First-principles data

With EV93, we obtain for a free-standing 2D crystal of GeS (P3m1) (5 layers) (remark: doubtful) a work function of 5.67 eV. Measurements on GeS (Pnma) find a work function of 5.32 eV (photoemission).
With HSE06, we obtain for Te substituting for Se in a sheet of CoSe (1 in 18) (remark: doubtful: the cells may differ in a second way, such as a distortion that only some of them made, so their differences needn't come from the stated change) a work function of 4.59 eV.
Calculations on BaIr2Sn2(101) surface (I4/mmm) (4.2 Å film) with TM yield a work function of 4.16 eV.
With PBEsol, we obtain for AlNNiSc(100) surface (P4/nmm) (9.9 Å film) a work function of 3.68 eV.